r2SCAN+D3(BJ) predicts that triclinic Na3LiWO5(0 0 1) (P-1) (film thickness 14.1 Å) has a calculated smallest direct gap of 3.950 eV.
HSE06 hybrid DFT predicts that the (11-20) surface of BaAgP (P63/mmc) (11.1 Å film) has a calculated smallest direct gap of 0.811 eV.
r2SCAN meta-GGA predicts that cubic MgO2(1 1 0) (Pa-3) (film thickness 3.4 Å) has a calculated smallest direct gap of 3.703 eV. In the lab, MgO2 (Pa-3) shows an optical gap of 4.41 eV (nanostructure, UV-Vis absorption).
HSE06 hybrid DFT predicts that rhombohedral BaSrNCl (R3m) has a calculated smallest direct gap of 2.535 eV.
HSE06 hybrid DFT predicts that the (010) surface of Cd4ZnS4Te (Imm2) (8.3 Å film) has a calculated smallest direct gap of 1.737 eV.
HISS gives a sheet of Hf2TiS5Se (Cm) (3 layers) a calculated smallest direct gap of 1.676 eV.
HSE06 hybrid DFT gives the (110) surface of RbSb2 (C2/m) (4.0 Å film) (remark: doubtful: the k-mesh, or the interpolation on it, may be too coarse) a calculated smallest direct gap of 0.160 eV.
HSE06 hybrid DFT gives SrZnOTe (P63mc) a calculated smallest direct gap of 2.812 eV.
r2SCAN meta-GGA gives rhombohedral Mg2Zn3S2Te3(11-20) (R3m) (film thickness 4.2 Å) a calculated smallest direct gap of 3.105 eV.
HISS gives monoclinic Cs2SrZn2S4(0 1 0) (C2/m) (film thickness 8.1 Å) a calculated smallest direct gap of 2.856 eV.
HISS+SOC predicts that tetragonal BaAl2S4(1 0 0) (P4/nbm) (film thickness 15.3 Å) has a calculated smallest direct gap of 5.019 eV. In experiments on bulk BaAl2S4 (cubic, Pa-3), the band gap is 4.1 eV.
vdW-DF-cx predicts that tetragonal AgZn2AlSe4(1 0 0) (I-42m) (film thickness 5.8 Å) has a calculated smallest direct gap of 1.386 eV.
DFT-LDA predicts that the (110) surface of BeCdSe2 (I-42d) (6.0 Å film) has a calculated smallest direct gap of 2.183 eV.
DFT (PBEsol) gives tetragonal TiGeO4(1 0 0) (I-4m2) (film thickness 5.6 Å) a calculated smallest direct gap of 2.426 eV.
SOGGA gives orthorhombic antiperovskite Ba3GeO(1 0 0) (film thickness 11.3 Å) (remark: doubtful: the gap is so narrow that the bands may be crossed or inverted) a calculated smallest direct gap of 0.067 eV. Measurements on Ba3GeO (Pnma) find an optical gap of 0.58 eV (at an unstated temperature, by diffuse reflectance, on a polycrystal).
MGGAC predicts that rhombohedral NaClF2 (R-3m) has a calculated smallest direct gap of 3.566 eV.